Computed values

trigonal Nb₁₀Si₆C [P3̄1m], neutral niobium interstitial, 34 atoms per supercell by HSE06 hybrid DFT → DOS within ~0.4 eV of EF 0.389 states/eV per atom
cubic ScFe₄Ga [F4̄3m] by OFR2 → DOS within ~0.4 eV of EF 0.860 states/eV per atom, spin polarisation near the Fermi level -26.24 %, highest spin magnetic moment among all atomic sites 2.010 μB
In3Al4N7 [Imm2], C substituting for N (next to 3 Al and 1 In), 1 in 14 by r2SCAN meta-GGA → cell length a 3.283 angstrom, b-axis lattice constant 23.45 angstrom, lattice parameter c 4.565 angstrom, ⟨dNN⟩ (dopant site, 4-fold coordination) 2.034 angstrom, relative change in volume per atom 1.187 %
orthorhombic BaO₆Cl₂ (010) [Fdd2], 13.3 Å thin film by DFT (PBEsol) → surface energy 0.2 J m⁻²
In4Ga2As3Sb3 [P3m1], neutral Sb vacancy (site 2 of 3), 36-atom cell by DFT (PBEsol) → theoretical E_gap (HOMO-LUMO) 0.000 eV
monoclinic CuIrS₂ [P2₁/m] by r2SCAN meta-GGA → cell length a 6.209 angstrom, b-axis lattice constant 3.587 angstrom, lattice parameter c 6.914 angstrom, density 7.229 g/cm³, ⟨dNN⟩ 2.201 angstrom, conventional unit-cell parameter β 107.4 degrees
hexagonal molybdenum mononitride [P6₃/mmc], sodium-for-molybdenum substitution (site 1 of 2), with 25% sodium by r2SCAN meta-GGA → cell length a 2.872 angstrom, lattice parameter c 11.66 angstrom, ⟨dNN⟩ (dopant site, 6-fold coordination) 2.430 angstrom, relative change in volume per atom 4.310 %
orthorhombic Hf₃ZrMo₂Ge₄ [Amm2] by v2-sregTM → DOS within ~0.4 eV of EF 0.339 states/eV per atom
triclinic Y₄Mg₆Si₃Ge [P1] by HSE06 hybrid DFT (remark: doubtful: it includes the strain energy of another functional's geometry) → ΔH_mix relative to Y₂Mg₃Si₂ (C2/m) and Y₂Mg₃Ge₂ (C2/m) 1.302 meV per atom
PdCuAg5Au [Fmm2] by DFT (PBEsol) (remark: doubtful: it relaxed to a cell whose proportions differ from the given one's by over 8%) → average volume per atom 16 A^3/atom
monoclinic PtNi₂Ag₃O₆ [C2/m], neutral silver vacancy (site 1 of 2), 36 atoms per supercell by r2SCAN meta-GGA → DOS within ~0.4 eV of EF 0.204 states/eV per atom, spin polarisation near the Fermi level 85.56 %, total spin moment ms of the cell 8 μB, highest spin magnetic moment among all atomic sites 1.593 μB
tetragonal Y₅Ag (110) [P4/mmm], 10.0 Å thin film by r2SCAN+D3(BJ)+SOC → surface energy 1.1 J m⁻²
trigonal manganese ditelluride [P3̄m1] by DFT-LDA (remark: doubtful; without LO-TO splitting) → ω_max(Γ) 255 cm^-1; vs lab value: MnTe2 (Pa-3): highest zone-centre phonon = 183 cm⁻¹ (single crystal, polarised Raman scattering)
orthorhombic FePtPd₂Ni₄ [Pmmm], neutral iron-on-platinum antisite, 32 atoms per supercell by PBEsol+DMFT → long-time d-shell moment in the paramagnet (maximum over sites) 2.791 μB, largest equal-time local magnetic moment of any d shell 2.927 μB
orthorhombic GeSi₇ [Pmma], neutral silicon-on-germanium antisite, 32-atom supercell, Si-rich conditions by PET-MAD-S 1.6 (machine-learned potential) → formation energy E_f 0.0 eV
Ga3AlP2As2 [Cmm2] by HSE06 hybrid DFT → theoretical largest eigenvalue gap in the neighborhood of the Fermi level 1.918 eV, theoretical E_gap (HOMO-LUMO) 1.918 eV